{"compound": "Al4P2AsSb", "space_group": "Pmm2", "method": "DFT (r2SCAN)", "remark": "doubtful: it includes the strain energy of another functional's geometry", "formation energy from the elements [eV per atom]": -0.54}
{"compound": "monoclinic Sn4SSe7", "space_group": "Pm", "system": "free-standing 2D crystal, layer number N = 1", "method": "r2SCAN+D3(BJ)-ATM", "formation energy from the elements [eV per atom]": -0.39}
{"compound": "Sc2Sb2Se3Te3", "space_group": "Pm", "method": "revTPSS", "remark": "doubtful: it includes the strain energy of another functional's geometry", "formation energy from the elements [eV per atom]": -0.84}
{"compound": "Sc2GaAlO6", "space_group": "R3", "method": "r2SCAN+rVV10", "remark": "doubtful: it includes the strain energy of another functional's geometry", "formation energy from the elements [eV per atom]": -3.32}
{"compound": "monoclinic BiSbTe3", "space_group": "C2/m", "method": "PBE+D3(BJ)", "formation energy from the elements [eV per atom]": -0.18}
{"compound": "trigonal W2Nb2SeS3Te4", "space_group": "P3m1", "method": "PET-OMat-S (machine-learned potential)", "remark": "doubtful: it includes the strain energy of another functional's geometry", "formation energy from the elements [eV per atom]": -0.51}
{"compound": "CaPbSnHfO6", "space_group": "Pmm2", "method": "MACE-MPA-0 (machine-learned potential)", "formation energy from the elements [eV per atom]": -2.49}
{"compound": "tetragonal Mg2CdHg2S5", "space_group": "I-4m2", "method": "DFT (PBE)", "remark": "doubtful: it includes the strain energy of another functional's geometry", "formation energy from the elements [eV per atom]": -0.71}
{"compound": "monoclinic Y2Sc2AlIn3N8", "space_group": "P2", "method": "PET-OMAD-S (machine-learned potential)", "formation energy from the elements [eV per atom]": -1.00}
{"compound": "monoclinic Bi2InSbTe6", "space_group": "Cm", "system": "free-standing 2D crystal, layer number N = 1", "method": "DFT-LDA", "remark": "doubtful: it includes the strain energy of another functional's geometry", "formation energy from the elements [eV per atom]": -0.13}
{"compound": "HfTiO4", "space_group": "P2/c", "method": "DFT (r2SCAN)", "remark": "doubtful: it includes the strain energy of another functional's geometry", "formation energy from the elements [eV per atom]": -3.61, "measured": "HfTiO4 (orthorhombic alpha-PbO2 type, disordered, Pbcn): formation enthalpy = -2034 kJ/mol (powder, 298 K, oxide-melt solution calorimetry with tabulated oxide enthalpies)"}
{"compound": "monoclinic Ti4AlSi3", "space_group": "Pm", "method": "DFT (r2SCAN)", "formation energy from the elements [eV per atom]": -0.68}